Computed values

Crystal  Space group  Theory  Remark  Result  experiment
B1 RbI  -  BLYP  -  TO phonon wavenumber at the Brillouin zone centre 57.5 cm^-1  zone-centre TO phonon = 74.3 cm⁻¹ (rock-salt)
B2 YIr  #221  LDA  -  heat of formation -0.8 eV per atom  formation enthalpy = -132 kJ/mol (powder, direct synthesis calorimetry at 1473 K)
hessite (Ag₂Te)  -  BLYP  it relaxed far from the starting structure; of the electrons alone, at long wavelengths  RI 1.79; optical birefringence 0.599  refractive index = 3.4 (β, long-wavelength limit, reflection and transmission)
C40 VSi2  P6422  r2SCAN  -  volume 13 Å³/atom  volume = 12.82 Å³/atom (diffraction)
BaMnF₄  #36  B3LYP  -  cell length a 4.250 angstrom; unit-cell parameter b 15.441 angstrom; lattice parameter c 6.073 angstrom  a = 4.219, b = 15.098, c = 6.001 Å (245 K, diffraction, on the paper's own axes)
K₂Hg(CN)₄  #227  r2SCANh  -  cell length a 12.817 angstrom  a = 12.79 Å (H1_1 (spinel type), diffraction)
KGaSnSe₄  #23  PBE  -  computed smallest valence-to-conduction band separation at the same k-point 1.70 eV  KGaSnSe4 (γ, cubic, Pa-3): band gap = 2.1 eV
KFeO2  Pbca  RPBE  -  Fe spin moment 3.29 μ_B  ordered moment = 3.91 μB (for Fe, neutron powder diffraction)